compound	space group	case	method	remark	result	experimental value
monoclinic Mg4Pd2Sn5	P2/m	Ga replacing Sn (site 2 of 3), 1 in 15	r2SCAN meta-GGA	doubtful: the k-mesh, or the interpolation on it, may be too coarse	cell parameter a 7.608 Å; b 3.310 Å; unit-cell parameter c 9.334 Å; average distance from the dopant site to its 12 nearest neighbors 3.191 Å; volumetric strain based on volume per atom -1.113 %	-
tetragonal ordered SnS0.2Se0.8	I4/mmm	-	r2SCAN meta-GGA	-	cell parameter a 4.225 Å; unit-cell parameter c 29.87 Å; mass per unit volume 5.863 g cm⁻³; average nearest-neighbour interatomic distance 2.955 Å; minimum distance between any two atoms 2.900 Å	-
monoclinic In6GaP5As2	Cm	Sb replacing As (site 1 of 2), 1 in 6	r2SCAN meta-GGA	-	cell parameter a 7.250 Å; b 4.186 Å; unit-cell parameter c 24.12 Å; average distance from the dopant site to its 4 nearest neighbors 2.747 Å; volumetric strain based on volume per atom 1.095 %	-
Na2PdSe2	Cmc21	Cl substituting for Se (site 2 of 2), 5% Cl	r2SCAN meta-GGA	-	cell parameter a 3.715 Å; b 10.67 Å; unit-cell parameter c 11.34 Å; average distance from the dopant site to its 2 nearest neighbors 2.609 Å; volumetric strain based on volume per atom -0.091 %	-
La2ZnN2	I4/mmm	-	r2SCAN meta-GGA	-	cell parameter a 3.771 Å; unit-cell parameter c 12.72 Å	-
trigonal YGaGe	P3m1	-	r2SCAN meta-GGA	-	cell parameter a 4.103 Å; unit-cell parameter c 4.326 Å; mass per unit volume 6.089 g cm⁻³; average nearest-neighbour interatomic distance 2.640 Å; minimum distance between any two atoms 2.488 Å	-
tetragonal YRu2Ge2	I4/mmm	As replacing Ge, 1 in 10	r2SCAN meta-GGA	-	cell parameter a 4.234 Å; unit-cell parameter c 9.826 Å; average distance from the dopant site to its 5 nearest neighbors 2.437 Å; volumetric strain based on volume per atom -0.134 %	-
orthorhombic lithium nickel phosphate (LiNiPO4)	Cmcm	Sb replacing P, 1 in 6	r2SCAN meta-GGA	-	cell parameter a 5.439 Å; b 8.248 Å; unit-cell parameter c 6.120 Å; average distance from the dopant site to its 4 nearest neighbors 1.875 Å; volumetric strain based on volume per atom 3.546 %	-
SrAu2ZnSn	I-4m2	Al substituting for Zn, 1 in 5	r2SCAN meta-GGA	-	cell parameter a 4.431 Å; unit-cell parameter c 11.81 Å; average distance from the dopant site to its 4 nearest neighbors 2.643 Å; volumetric strain based on volume per atom -0.057 %	-
trigonal Sc3Zn2Ga	P-3m1	-	r2SCAN meta-GGA	-	cell parameter a 4.710 Å; unit-cell parameter c 5.778 Å; mass per unit volume 5.016 g cm⁻³; average nearest-neighbour interatomic distance 2.837 Å; minimum distance between any two atoms 2.821 Å	-
rhombohedral CsScS2	R3m	N replacing S (site 2 of 2), 1 in 14	r2SCAN meta-GGA	-	cell parameter a 3.839 Å; unit-cell parameter c 24.05 Å; average distance from the dopant site to its 3 nearest neighbors 2.064 Å; volumetric strain based on volume per atom -1.637 %	-
HfTaNbC3	P4mm	W substituting for Ta (site 2 of 2), 1 in 8	r2SCAN meta-GGA	-	cell parameter a 3.198 Å; unit-cell parameter c 13.55 Å; average distance from the dopant site to its 6 nearest neighbors 2.242 Å; volumetric strain based on volume per atom -0.319 %	-
cubic ZrAu2Al	Fm-3m	-	r2SCAN meta-GGA	-	cell parameter a 6.610 Å	-
tetragonal perovskite SnTiO3	P4mm	Al substituting for Sn, 25% Al	rVV10	-	cell parameter a 3.856 Å; unit-cell parameter c 4.648 Å; average distance from the dopant site to its 4 nearest neighbors 1.818 Å; volumetric strain based on volume per atom 0.889 %	-
tetragonal Nb6MoCr	I4/mmm	-	r2SCAN meta-GGA	-	cell parameter a 4.542 Å; unit-cell parameter c 13.07 Å	-
Ir3Si	I4/mcm	Bi substituting for Si, 1 in 8	r2SCAN meta-GGA	-	cell parameter a 5.269 Å; unit-cell parameter c 8.120 Å; average distance from the dopant site to its 8 nearest neighbors 2.683 Å; volumetric strain based on volume per atom 2.722 %	-
Cs2PtF4Cl2	I4/mmm	K substituting for Cs, 1 in 8	r2SCAN meta-GGA	-	cell parameter a 6.985 Å; unit-cell parameter c 8.247 Å; average distance from the dopant site to its 12 nearest neighbors 3.251 Å; volumetric strain based on volume per atom -1.885 %	-
fluorite-type PtSn2	-	Zr replacing Sn, 1 in 16	r2SCAN meta-GGA	-	cell parameter a 6.473 Å; average distance from the dopant site to its 4 nearest neighbors 2.730 Å; volumetric strain based on volume per atom -0.343 %	-
CsRbSnI6	F-43m	Ga substituting for Sn, 1 in 4	r2SCAN meta-GGA	-	cell parameter a 11.70 Å; average distance from the dopant site to its 6 nearest neighbors 2.796 Å; volumetric strain based on volume per atom -2.032 %	-
orthorhombic ordered In0.5Al0.5P0.5Sb0.5	P222_1	Si replacing Sb, 1 in 8	r2SCAN meta-GGA	-	cell parameter a 5.992 Å; b 6.031 Å; unit-cell parameter c 5.941 Å; average distance from the dopant site to its 4 nearest neighbors 2.500 Å; volumetric strain based on volume per atom -1.567 %	-
hexagonal BaHfAu2Ga2	P-6m2	-	r2SCAN meta-GGA	-	cell parameter a 4.476 Å; unit-cell parameter c 7.894 Å; mass per unit volume 10.30 g cm⁻³; average nearest-neighbour interatomic distance 2.807 Å; minimum distance between any two atoms 2.586 Å	-
hexagonal HfNb4C3	P6_3/mmc	-	r2SCAN meta-GGA	-	cell parameter a 3.152 Å; unit-cell parameter c 25.54 Å	-
tetragonal Ta7Mo	I4/mmm	-	r2SCAN meta-GGA	-	cell parameter a 4.642 Å; unit-cell parameter c 13.13 Å; mass per unit volume 15.99 g cm⁻³; average nearest-neighbour interatomic distance 2.827 Å; minimum distance between any two atoms 2.821 Å	-
monoclinic Pd6ZnIn5	C2/m	-	r2SCAN meta-GGA	-	cell parameter a 7.895 Å; b 13.76 Å; unit-cell parameter c 4.567 Å	-
hexagonal Zr5Sb4	P6_3/mcm	Hf replacing Zr (7-fold site), 10% Hf	r2SCAN meta-GGA	-	cell parameter a 8.810 Å; unit-cell parameter c 5.954 Å; average distance from the dopant site to its 7 nearest neighbors 3.002 Å; volumetric strain based on volume per atom -0.350 %	-
monoclinic barium metaniobate (BaNb2O6)	C2/m	-	HSE06 hybrid DFT	-	cell parameter a 9.954 Å; b 3.901 Å; unit-cell parameter c 7.846 Å; mass per unit volume 4.944 g cm⁻³; average nearest-neighbour interatomic distance 1.950 Å; β (conventional cell) 112.5 °	BaNb2O6 (orthorhombic): density = 5.44 g/cm³ (298 K)
cubic niobium monoxide (NbO)	Pm-3m	-	r2SCAN meta-GGA	-	cell parameter a 4.218 Å	a = 4.211 Å (cubic)
A15 Mo3Sn	-	-	r2SCAN meta-GGA	-	cell parameter a 5.098 Å; mass per unit volume 10.19 g cm⁻³; average nearest-neighbour interatomic distance 2.624 Å; avg. distance from Sn to its 12 NNs 2.850 Å	a = 5.094 Å
Co2AlSi2	P-3m1	Mn substituting for Co, 1 in 12	r2SCAN meta-GGA	-	cell parameter a 3.898 Å; unit-cell parameter c 4.598 Å; average distance from the dopant site to its 11 nearest neighbors 2.457 Å; volumetric strain based on volume per atom 0.592 %	-
monoclinic ordered Mg0.5Cd0.5Se	Cm	-	HSE06 hybrid DFT	-	cell parameter a 14.19 Å; b 4.284 Å; unit-cell parameter c 7.391 Å; mass per unit volume 4.426 g cm⁻³; average nearest-neighbour interatomic distance 2.597 Å; β (conventional cell) 100.1 °	-
A15 Nb3Ge	Pm-3n	Gd substituting for Nb, 1 in 24	DFT (PBEsol)	-	cell parameter a 5.132 Å; average distance from the dopant site to its 14 nearest neighbors 3.054 Å; volumetric strain based on volume per atom 1.607 %	-
ErIr2Si2	I4/mmm	-	DFT (PBEsol)	-	cell parameter a 4.038 Å; unit-cell parameter c 9.907 Å; mass per unit volume 12.50 g cm⁻³; average nearest-neighbour interatomic distance 2.527 Å; minimum distance between any two atoms 2.383 Å	-